Benchmark for Nd2(C2H10N2)(SO4)4 (P-1)

### Volume
| source | value | notes |
|---|---|---|
| experiment | 10.55 Å³/atom | 293 K, diffraction |
| r²SCAN+D4 | 10.3 Å³/atom | calculated |
| r²SCAN+rVV10 | 10.23 Å³/atom | calculated |